Mg14CuMnO16 (P4/mmm)
functional: PBEsol
largest local magnetic moment (spin contribution): 4.048 Bohr magnetons

Mn2PCl (P-6m2), on the lattice of Mn2AsCl
functional: PBE
largest local magnetic moment (spin contribution): 3.833 Bohr magnetons

CrF2 (P21/c), +2.25% uniaxial strain along [100]
functional: r2SCAN
largest local magnetic moment (spin contribution): 3.769 Bohr magnetons
E_strain: 0.866 meV per atom
uniaxial tensile stress (negative in compression): 1.216 GPa
measured: unstrained CrF2 (distorted rutile, P21/c): ordered moment = 4 μB (for Cr)

CrCl3, two-dimensional crystal
functional: PBE
largest local magnetic moment (spin contribution): 2.685 Bohr magnetons

cubic KMnF3, spins alternating (111) planes
functional: PBEsol
largest local magnetic moment (spin contribution): 4.070 Bohr magnetons
total energy relative to the ferromagnetically initialized calculation: -87.38 meV per Mn atom
measured: KMnF3 (perovskite, Pm-3m): ordered moment = 5.1 μB (for Mn, neutron diffraction)

RbCuVF5 (Imma)
functional: r2SCAN
largest local magnetic moment (spin contribution): 2.000 Bohr magnetons

Zn2CrNi3O8 (R-3m)
functional: PBE+U
largest local magnetic moment (spin contribution): 2.710 Bohr magnetons

Cr4GeO8 (C2/m)
functional: PBE+U
largest local magnetic moment (spin contribution): 2.980 Bohr magnetons

EuNi2Ga (Pnma)
functional: PBE+U
largest local magnetic moment (spin contribution): 6.720 Bohr magnetons

ordered Na0.5Li0.5MnO2 (Pmm2)
functional: PBEsol
largest local magnetic moment (spin contribution): 3.600 Bohr magnetons

rutile MoO2
functional: WC
largest local magnetic moment (spin contribution): 1.355 Bohr magnetons

Na8Mn5O10 (Cm)
functional: PBE+U
largest local magnetic moment (spin contribution): 3.520 Bohr magnetons

EuIn2Si2 (P4mm)
functional: PBEsol
largest local magnetic moment (spin contribution): 6.565 Bohr magnetons

huntite-type LaFe3B4O12, +0.75% biaxial strain in the (0001) plane
functional: rSCAN
remark: not the ground state
largest local magnetic moment (spin contribution): 4.186 Bohr magnetons

ZnNiO2 (R-3m)
functional: PBEsol
largest local magnetic moment (spin contribution): 1.478 Bohr magnetons

NaCrO2 (C2/m), on the lattice of CuCrO2
functional: PBEsol
largest local magnetic moment (spin contribution): 2.175 Bohr magnetons

cubic FeF3 (Pm-3m), +1.6% biaxial strain in the (001) plane
functional: PBEsol
largest local magnetic moment (spin contribution): 3.914 Bohr magnetons
E_strain: 5.181 meV per atom
⟨σ_∥⟩ (tension positive): 3.670 GPa
measured: unstrained FeF3 (Fd-3m): ordered moment = 3.32 μB (for Fe, by neutron scattering)

CrMnSnO6 (P42nm)
functional: r2SCAN
largest local magnetic moment (spin contribution): 2.930 Bohr magnetons

CdV2O5 (Pmmn)
functional: PBE+U
largest local magnetic moment (spin contribution): 1.040 Bohr magnetons

NaFeGe3O8 (P-1)
functional: r2SCAN
largest local magnetic moment (spin contribution): 4.070 Bohr magnetons

FeNiP4 (P4/mmm)
functional: PBE
largest local magnetic moment (spin contribution): 0.000 Bohr magnetons

ScBi4Mn3O12 (C2)
functional: r2SCAN
largest local magnetic moment (spin contribution): 3.790 Bohr magnetons

Li3Mn8O16 (P-4m2)
functional: r2SCAN
largest local magnetic moment (spin contribution): 3.520 Bohr magnetons

FeIr (R-3m), -1.5% biaxial strain in the (0001) plane
functional: PBEsol
largest local magnetic moment (spin contribution): 2.460 Bohr magnetons
E_strain: 12.68 meV per atom
⟨σ_∥⟩ (tension positive): -10.65 GPa